ordered MgS0.25Se0.75 [I-42m, no. 121] by r2SCAN => static dielectric constant κ 6.6
RbNaPH [P3m1] by MACE-MPA-0 (machine-learned potential) => atomic volume 24.6 Å³ per atom
As2 Ca1 Mg2 O8 [P-3, no. 147] by AM05 => theoretical band-gap energy 3.63 eV
Li2 S1 Te3 Tl2 [C2, no. 5], +0.5% (001) biaxial strain by r2SCAN => strain energy per atom 0.196 meV atom⁻¹, mean biaxial stress (tension positive) 0.200 GPa
N [P-1, no. 2] by QSGW => theoretical band-gap energy 14.47 eV; vs expt.: N2 (Pa-3): optical gap 8.5 eV (film, 6 K, VUV absorption)
intermetallic PtAgCu6 [P4/mmm, no. 123] by PBEsol => elastic stiffness coefficient c33 217.9 GPa, elastic stiffness coefficient c44 95.62 GPa, Hill-averaged Poisson ratio 0.336, longitudinal wave velocity of the polycrystalline aggregate 4.765 km/s, transverse elastic wave velocity in the polycrystal 2.368 km/s, Debye temperature Θ_D from the average sound velocity 340.8 K
Be1 Ge1 Na2 S1 Se3 [P1, no. 1], +1.5% (001) biaxial strain by HSE06 => theoretical E_g (direct) 3.184 eV
OsGa [Pm-3m] by r2SCAN => atomic volume 13.7 Å³ per atom